Calculated properties

## triclinic C$_{3}$H$_{2}$S$_{3}$ [P1]
HSE results
calculated E$_{gap}$: 2.41 eV

## KPF6 [P63/m]
HSE results
calculated smallest direct band-gap energy E$_{g}$,dir: 9.93 eV

## monoclinic Na$_{3}$MnCrS$_{5}$ [C2/m]
GGA-PBE results
E$_{f}$: -0.88 eV per atom

## cubic CsSiCl$_{3}$ [Pm-3m]
r²SCAN+rVV10 results
E$_{f}$: -1.43 eV per atom

## ScMn2Fe4Ga6 [Immm]
r²SCAN results
E$_{f}$: -0.27 eV per atom

## monoclinic Cs$_{5}$Co$_{3}$O$_{8}$ [C2]
r²SCAN+U results
E$_{f}$: -1.31 eV per atom

## LiFe5O8 [Imma]
r²SCAN+U results
calculated E$_{gap}$: 1.62 eV
experiment: Li0.5Fe2.5O4 (alloy, spinel): optical gap 2.4 eV (absorption edge, (111) epitaxial film on Al2O3 (0001))

## tetragonal CsAlF$_{4}$ (cesium tetrafluoroaluminate) [I4$_{1}$/a]
GGA-PBE results
calculated E$_{gap}$: 6.88 eV

## monoclinic YbLu$_{2}$Te$_{4}$ [Cm]
r²SCAN+rVV10 results
ρ: 7.67 g/cc
cohesive energy per atom: 4.66 eV per atom
electronic density of states at the Fermi level N(E$_{F}$): 0.447 per eV per atom

## Cr2B [I4/mcm]
GGA-PBE results
ρ: 6.77 g/cc
E$_{compound}$ − E$_{competing}$ phases: -1 meV per atom
cohesive energy per atom: 5.21 eV per atom
electronic density of states at the Fermi level N(E$_{F}$): 0.88 per eV per atom
experiment: density 6.53 g/cm³ (CuAl2 type, theoretical (X-ray) density)

## Gd2SbAs [R-3m]
r²SCAN+rVV10 results
E$_{f}$: -1.54 eV per atom

## orthorhombic Sr$_{2}$OI$_{2}$ [Ibam]
G₀W₀@r²SCAN (with r²SCAN's spin-orbit coupling added) results
calculated smallest direct gap from G0W0 with spin-orbit coupling: 5.14 eV
calculated difference between the direct and fundamental band gaps (G0W0+SOC): 0.00 eV

## trigonal MgTa$_{3}$H$_{6}$ [P-3m1]
r²SCAN results
E$_{f}$: -0.19 eV per atom

## NaBaPdH3 [P63/mmc]
HSE results
magnetic moment per atom: 0.00 μB per atom

## orthorhombic Na$_{2}$CdH$_{4}$ [Fddd]
GGA-PBE results
E$_{f}$: -0.08 eV per atom

## 2H-tungsten diselenide
r²SCAN results
electronic contribution to the dielectric constant from r2SCAN: 11.62

## pyrophanite (manganese titanate), transition: Néel
PBE force theorem, Monte Carlo results
antiferromagnetic ordering temperature T_N (force theorem): 120 K
experiment: Néel temperature 62.3 K (MnTiO3 I, ilmenite, heat capacity maximum)

## orthorhombic FeOCl (iron oxychloride) [Imm2]
r²SCAN+U results
magnetic moment per atom: 0.00 μB per atom

## tetragonal BaCrAlP$_{2}$ [P4$_{2}$/mmc]
r²SCAN results
largest site-resolved magnetic moment: 3.18 μ_B
μ$_{0M}$: 0.00 T
magnetic energy difference ΔE = E$_{other}$ − E$_{FM}$ (lowest-energy other order): -271 meV per magnetic atom

## orthorhombic NaBiO$_{3}$ (sodium bismuthate) [Cmcm]
the learned potential PET-MAD, at its own relaxed structure and not DFT's results
volume per atom (ML potential): 13.20 Å^3/atom
ΔE above competing phases (ML potential): 43 meV per atom
experiment: NaBiO3 (R-3): volume 14.30 Å³/atom (diffraction)

## orthorhombic Ba$_{2}$BiInSe$_{5}$ [Cmc2$_{1}$]
GGA-PBE results
calculated E$_{gap}$: 1.05 eV
experiment: band gap 1.4 eV

## tetragonal Rh$_{2}$BeAl [P4/mmm], compare: mixture
BEEF-vdW against the same mixture results
formation energy from competing phases (BEEF-vdW): -9 meV per atom

## tetragonal UCo$_{4}$B$_{4}$ [P4$_{2}$/nmc], ISPIN = 1
r²SCAN results
E$_{f}$: -0.30 eV per atom

## Tb3ScS6 [C2]
HSE results
remark: 4f levels left out
calculated E$_{gap}$: 2.47 eV

## orthorhombic Cs$_{3}$Y$_{7}$Se$_{12}$ [Pnnm]
r²SCAN+rVV10 results
magnetic moment per atom: 0.00 μB per atom

## monoclinic HfO2 [P21/c], no spin
r²SCAN+U results
calculated smallest direct band-gap energy E$_{g}$,dir: 4.66 eV
experiment: HfO2 (monoclinic, P21/c): smallest direct gap 5.61 eV (powder, 300 K, diffuse reflectance)

## tetragonal TiFeNiPt [P4/mmm]
DFT-LDA results
remark: the magnetic order is undecided
magnetic moment per atom: 0.29 μB per atom

## hexagonal Ti$_{4}$Al$_{3}$ [P6/mmm]
r²SCAN results
E$_{f}$: -0.40 eV per atom

## triclinic Mn$_{3}$Ga$_{2}$O$_{8}$ [P-1]
r²SCAN results
remark: the magnetic order is undecided
magnetic moment per atom: 0.85 μB per atom

## tetragonal Bi$_{2}$O$_{3}$ (bismuth(III) oxide) [P4/nmm]
optB86b-vdW results
volume: 15.8 Å^3/atom
experiment: Bi2O3 (P-421c): volume 16.91 Å³/atom (diffraction)

## tetragonal Li$_{6}$NI$_{2}$Br [I4/m]
r²SCAN results
magnetic moment per atom: 0.00 μB per atom

## tetragonal Na$_{5}$TbW$_{4}$O$_{16}$ [I4$_{1}$/a]
r²SCAN+rVV10 results
shear modulus μ: 23 GPa
elastic modulus: 62 GPa